Q: What does r2SCAN give for tetragonal SrTiO3 (space group I4/mcm) (-1% uniaxial strain along [100])?
A: The theoretical smallest direct gap is 2.319 eV.
When unstrained SrTiO3 (perovskite, I4/mcm) is measured, the band gap is 3.26 eV (single crystal, 3 K, optical absorption).